First-principles data

orthorhombic Co1 Pt3 Si8 in Cmmm, #65
functional: MACE-MPA-0 (machine-learned potential)
Hill shear modulus: 30.69 GPa
Young's modulus (Voigt–Reuss–Hill average): 86.24 GPa

hexagonal WO$_3$ in P6/mmm, #191
functional: PET-OMat-S (machine-learned potential)
Hill shear modulus: 110.4 GPa
Young's modulus (Voigt–Reuss–Hill average): 272.0 GPa
Poisson's ratio (Hill): 0.232
longitudinal wave speed c$_L$ in a polycrystal: 7.175 km/s
polycrystalline shear wave velocity: 4.237 km/s
θ$_D$ from elastic constants: 558.7 K
experiment: WO3 (phase not stated): Debye temperature = 380 K (1 to 55 K, calorimetric, heat capacity)

chalcopyrite MgSiN2 in I-42d
functional: GGA-PBEsol
Hill shear modulus: 96.57 GPa
Young's modulus (Voigt–Reuss–Hill average): 245.8 GPa
single-crystal elastic constant C11: 312.3 GPa
single-crystal elastic constant C12: 97.93 GPa
single-crystal elastic constant C13: 156.9 GPa
experiment: MgSiN2 (Pna21): shear modulus = 113 GPa (powder), Young's modulus = 281 GPa (powder)

PbCdSe2 in R-3m
functional: LDA
Hill shear modulus: 28.41 GPa
Young's modulus (Voigt–Reuss–Hill average): 74.71 GPa
single-crystal elastic constant C11: 104.5 GPa
single-crystal elastic constant C12: 47.85 GPa
single-crystal elastic constant C13: 51.94 GPa
single-crystal elastic constant C33: 93.23 GPa

rhombohedral Cd2 Hg3 S3 Se2 in R3m, #160
functional: MACE-MPA-0 (machine-learned potential)
Hill shear modulus: 13.41 GPa
Young's modulus (Voigt–Reuss–Hill average): 36.57 GPa
single-crystal elastic constant C11: 63.34 GPa
single-crystal elastic constant C12: 39.10 GPa
single-crystal elastic constant C13: 30.53 GPa
single-crystal elastic constant C33: 75.01 GPa

orthorhombic O4 Ru1 V1 in Cmmm, #65
functional: SevenNet-l3i5 (machine-learned potential)
Hill shear modulus: 58.80 GPa
Young's modulus (Voigt–Reuss–Hill average): 159.4 GPa

trigonal As1 Ga2 P1 in P3m1, #156
functional: LDA
Hill shear modulus: 49.96 GPa
Young's modulus (Voigt–Reuss–Hill average): 124.5 GPa
single-crystal elastic constant C11: 155.4 GPa
single-crystal elastic constant C12: 52.37 GPa
single-crystal elastic constant C13: 34.67 GPa

orthorhombic Nb1 P2 Ta1 in Imm2, #44
functional: PET-MAD-S 1.6+D3(BJ) (machine-learned potential)
Hill shear modulus: 101.5 GPa
Young's modulus (Voigt–Reuss–Hill average): 254.7 GPa
Poisson's ratio (Hill): 0.255
longitudinal wave speed c$_L$ in a polycrystal: 5.871 km/s
polycrystalline shear wave velocity: 3.367 km/s
θ$_D$ from elastic constants: 445.9 K

triclinic Al2 As2 In2 P1 Sb1 in P1, #1, P1 order with 67% unlike pairs
functional: PET-OMAD-S+D3(BJ) (machine-learned potential)
Hill shear modulus: 28.28 GPa
Young's modulus (Voigt–Reuss–Hill average): 73.69 GPa
highest Γ-point phonon frequency of the simulation cell: 412.8 cm⁻¹
energy per atom referenced to the Pm atomic arrangement: -0.709 meV atom⁻¹
Poisson's ratio (Hill): 0.303
Vickers hardness H$_V$ from an empirical formula: 4.270 GPa

tetragonal C2 Hf1 Si1 in P$\bar{4}$m2, #115
functional: GGA-PBE
Hill shear modulus: 42.70 GPa
Young's modulus (Voigt–Reuss–Hill average): 118.0 GPa
single-crystal elastic constant C11: 309.5 GPa
single-crystal elastic constant C12: 59.76 GPa
single-crystal elastic constant C13: 123.5 GPa
single-crystal elastic constant C33: 274.2 GPa

monoclinic Ca3 Cd1 Cu2 O6 in P2/m, #10
functional: SevenNet-0 (machine-learned potential)
Hill shear modulus: 46.48 GPa
Young's modulus (Voigt–Reuss–Hill average): 121.6 GPa

Ga4Al2P3Sb3 in Pmm2
functional: MACE-MPA-0+D3(BJ) (machine-learned potential)
Hill shear modulus: 33.99 GPa
Young's modulus (Voigt–Reuss–Hill average): 87.90 GPa
total energy with respect to the P$\bar{4}$m2 configuration with 44% unlike-atom pairs: -0.015 meV atom⁻¹
Poisson's ratio (Hill): 0.293
Vickers hardness H$_V$ from an empirical formula: 5.132 GPa
longitudinal wave speed c$_L$ in a polycrystal: 5.049 km/s